Re2HfBa3O9 (Cmmm) by r²SCAN → maximum local moment m_max 1.23 μB, volume magnetization μ_0M 0.00 T, min(E_non-FM) − E_FM -433 meV per magnetic atom
KMn3O6 (Cm), transition: Néel by r2SCAN+U fit to orders, Monte Carlo → Néel temperature from energy mapping 44 K
γ-manganese oxyhydroxide (P21/c) by r2SCAN+U+rVV10 → calculated density 4.34 g/cm^3, signed distance to the hull of all other phases (positive above) -30 meV per atom [experiment: density 4.3 g/cm³ (manganite (γ))]
MnGeTe3 (Cc) by r²SCAN → theoretical E_gap 0.59 eV
Mn3Sr2AsP3 (Imm2) by r²SCAN → calculated density 4.51 g/cm^3, signed distance to the hull of all other phases (positive above) -15 meV per atom, E_coh 3.91 eV/atom
Rb2Li4UO6 (P1), no spin by r²SCAN → heat of formation -2.37 eV/atom
BaTe2 (barium ditelluride) (I4/mcm) by r2SCAN+rVV10 → calculated density 5.63 g/cm^3, signed distance to the hull of all other phases (positive above) -5 meV per atom, E_coh 3.84 eV/atom
ordered In0.5Ga0.5Se (Pm) by G0W0 from r2SCAN → lowest direct QP gap from one-shot GW starting from r2SCAN 1.74 eV, energy difference between the lowest direct and fundamental quasiparticle gaps (G₀W₀, r²SCAN starting point) 0.00 eV
sodium cyanide phase III by r2SCAN, for its lowest face → surface energy 0.15 J m-2, ionisation energy (IE) for this crystal face 7.06 eV
BaMnCuP2 (P42/mmc) by r²SCAN → average volume per atom 20.3 Å3/atom
TiH (titanium monohydride) (Fm-3m) by r²SCAN → heat of formation -0.36 eV/atom
FeNb2O6 (iron(II) niobate) (P1) by r2SCAN+U → calculated density 5.01 g/cm^3
O3-ScNaO2 by PBE0 → heat of formation -2.99 eV/atom
CuInS2 (copper indium sulfide) (Pna21) by GGA-PBE → average volume per atom 21.8 Å3/atom [experiment: CuInS2 (I-42d): volume 21.04 Å³/atom (diffraction)]
scheelite-type calcium tungstate by r²SCAN → magnetization M 0.00 μ_B/atom
MgLi2S2 (P3m1) by r²SCAN → magnetization M 0.00 μ_B/atom